Calculated properties

crystal & space group & method & atomic volume [Å^3/atom] & experiment \\
\hline
monoclinic scandium oxyiodide & C2/m & r2SCAN+rVV10 & 22.3 & - \\
trigonal cesium hexabromotellurate(IV) & P$\bar{3}$m1 & r2SCAN+rVV10 & 35.7 & Cs2TeBr6 (Fm-3m): volume = 35.85 Å³/atom (diffraction) \\
tetragonal AgBrF$_{4}$ & I4/mcm & r2SCAN+rVV10 & 14.8 & - \\
orthorhombic AgZnAl & Ama2 & r²SCAN & 15.7 & - \\
hexagonal sodium azide & P6/mmm & r²SCAN & 18.7 & - \\
TiNbO3N & Imm2 & r²SCAN & 12.3 & - \\
tetragonal NaLi$_{5}$As$_{2}$ & P4/mmm & r²SCAN & 15.3 & - \\
cubic LaYSn$_{6}$ & Fm$\bar{3}$m & r²SCAN & 26.8 & - \\